First-principles data

orthorhombic ordered Ge$_{0.5}$Si$_{0.5}$O$_{2}$ (space group Fdd2), -1.5% axial strain in the [001] direction
functional: DFT-PBEsol
hole conductivity effective mass (directional harmonic mean): 3.536 m0
E(ε) − E(0): 0.694 meV per atom
σ (uniaxial, tension positive): -0.934 GPa

L12 Co$_{3}$V
functional: DFT (LDA)
volume per atom: 10.2 Å^3/atom
experiment: Co3V (P6/mmm): volume = 11.21 Å³/atom (diffraction)

cubic BiHgBaNa (space group F$\bar{4}$3m)
functional: WC
remark: doubtful
CBM effective mass: 0.44 m0

triclinic C$_{28}$H$_{14}$Cl$_{2}$N$_{4}$ (space group P$\bar{1}$), +2.25% biaxial strain parallel to (001), zero out-of-plane strain
functional: r2SCAN+D3(BJ)
remark: doubtful: the gap is so narrow that the bands may be crossed or inverted
theoretical band gap: 0.14 eV